First-principles data

| Crystal | Symmetry | Case | Method | Remark | Theoretical band gap [eV] | expt. |
|---|---|---|---|---|---|---|
| B1 GaN | - | +2% uniaxial strain along [001] | HSE | - | 1.70 | unstrained GaN (wurtzite, P63mc): band gap = 3.42 eV (300 K) |
| Al₃Ni₂Rh | #164 | - | r2SCAN+rVV10 | - | 0.00 | - |
| chalcopyrite AgGaSe2 | I-42d | - | HSE | - | 1.42 | band gap = 1.83 eV (polycrystal, 10 K, photoluminescence) |
| GaMnGe | #129 | -1.6% uniaxial strain along [100] | AM05 | - | 0.00 | - |
| HfSi₆C₂Ge₅ | #160 | - | r²SCAN | - | 0.00 | - |
| Au₅Ca | #216 | - | HSE12s | - | 0.00 | band gap = 0 eV (AuBe5 type, a metal, no gap) |
| A15 V3Pt | Pm-3n | +1.6% biaxial strain in the (001) plane | HSE | - | 0.00 | unstrained V3Pt (Pm-3n): band gap = 0 eV (a metal, no gap) |
| Nb4Mn | I4/m | +2% biaxial strain in the (001) plane | HSE | - | 0.00 | - |
| LiTaRuPb | F-43m | - | r²SCAN | - | 1.02 | - |
| GeP | #160 | - | HSE | doubtful | 0.42 | GeP (C2/m): band gap = 0.9 eV |
| GaAlInB2N5 | Cm | -2.4% biaxial strain in the (001) plane, other dimensions held | GW (G0W0 from r2SCAN) | - | 3.38 | - |
| BiSb₃Se₂Te₄ | #6 | - | HSE06+D3(BJ) | - | 0.17 | - |